Calculated properties

| formula | symmetry | method | volume [A^3/atom] | expt. |
|---|---|---|---|---|
| alpha-quartz GeO2 | P3121 | r2SCAN | 14 | volume 13.53 Å³/atom (diffraction) |